First-principles data

anticotunnite lithium sulphide was studied in r2SCAN+D3(BJ), where its average volume per atom equals 13.9 Å3/atom. As measured, Li2S (Fm-3m) has a volume of 15.62 Å³/atom (diffraction).
BiIn6SbTe4 (C2/m, No. 12) was studied in HSE, where its average volume per atom equals 29.6 Å3/atom.
Sc3SiC (Pm-3m, No. 221) was studied in LDA, where its average volume per atom equals 16.3 Å3/atom.
HfZnNiAl (P63mc) was studied in r²SCAN, where its average volume per atom equals 15.1 Å3/atom.
Within HSE, GaIn3P3As (Amm2, No. 38) is found to have an average volume per atom of 25.0 Å3/atom.
Within PET-OMat-S+D3(BJ) (machine-learned potential), MgCdSSe (R3m, No. 160) is found to have an average volume per atom of 25.4 Å3/atom.
Sn2Pb3MgSe6 (P3m1, No. 156) was studied in N12, where its average volume per atom equals 26.7 Å3/atom.
Within LDA, marcasite-type iron diselenide (Pnnm, No. 58) (at a pressure of 2 GPa) is found to have an average volume per atom of 15.3 Å3/atom. Experimentally, FeSe2 (Pnnm) at ambient pressure has a volume of 16.58 Å³/atom (diffraction).